First-principles data

Task: estimate the vdW-DF-cx result for Tl2CdSnSe4 (No. 121).
Answer: ΔEf -0.43 eV atom⁻¹

Task: estimate the vdW-DF3-opt2 result for CeSn3 (No. 221).
Answer: bulk modulus B0 62 GPa
Experimentally, CeSn3 (Pm-3m) has a bulk modulus of 54 GPa.

Q: What does G0W0 from r²SCAN give for KInS2 (No. 15) (geometry optimized at the r²SCAN+rVV10 level)?
A: The calculated E_gap is 3.91 eV.

Q: What does r²SCAN+rVV10 give for Heusler Ru2MnSi (Fm-3m)?
A: The ΔEf is -0.58 eV atom⁻¹.

Task: estimate the HISS result for antimony sulfobromide (SbSBr) (No. 62) (geometry optimized at the r²SCAN+rVV10 level).
Answer: calculated minimum direct band gap 2.87 eV
In the lab, it shows a band gap of 2.2 eV (single crystal, photoconductivity spectrum).

Task: estimate the HSE06+D3 result for B20 RuGe.
Answer: atomic volume 13.5 Å³ per atom

Task: estimate the r²SCAN+rVV10 result for rhombohedral Bi2Se3 (R-3m).
Answer: effective isotropic shear modulus μ 20.4 GPa, aggregate Young's modulus 50.8 GPa, Poisson coefficient ν in the isotropic approximation 0.247, C11 85.3 GPa, C12 24.4 GPa and C13 19.1 GPa
In experiments on Bi2Se3 (R-3m), the Young's modulus is 58.6 GPa (film, polycrystalline, (00l)-textured, nanoindentation).

Q: What does revPBE give for Rh2VSn (No. 139)?
A: The atomic volume is 15.7 Å³ per atom.
Experiment gives Rh2VSn (I4/mmm) a volume of 15.04 Å³/atom (diffraction).

Task: estimate the r²SCAN0 result for orthorhombic ZnSb (Pbca) (on the r2SCAN structure).
Answer: calculated E_gap 1.33 eV
Experiment gives it a band gap of 0.53 eV (orthorhombic Pbca).

Task: estimate the r²SCANh result for CrCl2 (Pnnm).
Answer: atomic volume 23.4 Å³ per atom
In experiments on it, the volume is 23.00 Å³/atom (diffraction).

Task: estimate the r²SCAN+D4, Reuss's bound, as under hydrostatic pressure result for manganese bismuth telluride (Bi2MnTe4) (No. 166).
Answer: bulk modulus B0 28 GPa

Q: What does rVV10 give for Hf2Au (No. 139)?
A: The atomic volume is 20.9 Å³ per atom.
As measured, Hf2Au (I4/mmm) has a volume of 20.19 Å³/atom (diffraction).